Computed values

* monoclinic Nb$_{3}$TaAs$_{2}$Sb$_{2}$ [Cm, monoclinic]: GGA-PBE volume 19.6 Å³ per atom
* hexagonal ScI$_{3}$O$_{9}$ [P6$_{3}$, hexagonal]: GGA-PBEsol volume 15.3 Å³ per atom [observed: ScI3O9 (R-3): volume 14.67 Å³/atom (diffraction)]
* rock-salt magnesium selenide [Fm$\bar{3}$m, cubic]: r²SCAN volume 20.5 Å³ per atom
* Ge5SnN8 [Pm]: GGA-PBE volume 13.6 Å³ per atom
* calcite-type manganese(II) carbonate, +1% (10$\bar{1}$0) biaxial strain: GGA-PBEsol volume 10.1 Å³ per atom [observed: unstrained MnCO3 (R-3c): volume 10.29 Å³/atom (295 K, diffraction)]
* monoclinic ordered In$_{0.25}$Al$_{0.75}$N [Cm, monoclinic]: SCAN volume 11.6 Å³ per atom
* cadmium(II) telluride (CdTe), -1.2% (001) biaxial strain: PET-OMAD-S (machine-learned potential) volume 34.0 Å³ per atom [observed: unstrained CdTe (F-43m): volume 34.01 Å³/atom (diffraction)]
* rhombohedral Fe$_{2}$LuLaO$_{6}$ [R32, rhombohedral]: MACE-MPA-0 (machine-learned potential) volume 12.0 Å³ per atom
* Ba2LiOsO6 [Fm-3m]: PET-OMat-S (machine-learned potential) volume 13.8 Å³ per atom [observed: volume 13.31 Å³/atom (diffraction)]
* cubic LaAlO$_{3}$, ε_[110] = +3%, uniaxial: LDA volume 10.7 Å³ per atom [observed: unstrained LaAlO3 (Pm-3m): volume 11.11 Å³/atom (diffraction)]
* orthorhombic Co$_{5}$Rh$_{2}$Ru$_{2}$Ta$_{3}$ [Pmm2, orthorhombic], +1.5% (001) biaxial strain: MACE-MPA-0 (machine-learned potential) volume 13.6 Å³ per atom
* Pt10Zn3Sn3 [Amm2]: SevenNet-0 (machine-learned potential) volume 16.5 Å³ per atom